Simulation summary

cubic perovskite SnBaO3
functional: r2SCAN0
static relative permittivity: 16.5
measured: static permittivity = 20 (perovskite, ceramic, 293 K, at 1 MHz)

ZnLa2BaO5 [I4/mcm]
functional: revPBE+D3
static relative permittivity: 34.2
measured: static permittivity = 20.3 (ceramic, at microwave frequency)

LiF
functional: revPBE+D3
static relative permittivity: 8.6
measured: static permittivity = 9 (298 K, dc)

zinc-blende CuCl
functional: r2SCAN+D3
static relative permittivity: 6.6
measured: static permittivity = 7.7 (zincblende, constant strain)

fluorite CdF2 [Fm-3m]
functional: r2SCAN+D4
static relative permittivity: 7.7
measured: static permittivity = 8.33 (300 K, at 0.1-10 MHz)

BeTe [F-43m]
functional: r2SCAN meta-GGA
static relative permittivity: 8.2

wolframite-type WMgO4 [P2/c]
functional: r2SCAN+rVV10
static relative permittivity: 13.1
measured: static permittivity = 18 (298 K, eps11 component, 5-500 kHz)

chalcopyrite GaCuS2
functional: B3LYP
static relative permittivity: 9.3
measured: static permittivity = 7.6

X2 phase Y2SiO5
functional: r2SCANh
static relative permittivity: 10.7
measured: static permittivity = 11.47 (greatest principal value, infrared generalized ellipsometry)

chalcopyrite-type SnZnP2
functional: HSE06 hybrid DFT
static relative permittivity: 11.9
measured: static permittivity = 10 (chalcopyrite, 300 K)

Ba3MgNb2O9 [P-3m1]
functional: HSE06 hybrid DFT
static relative permittivity: 41.8
measured: static permittivity = 32 (perovskite, ceramic, 2 mol% Mn added, at 9.9 GHz)

monoclinic double perovskite NbYSr2O6
functional: r2SCANh
static relative permittivity: 29.6
measured: static permittivity = 32 (ceramic, microwave frequency)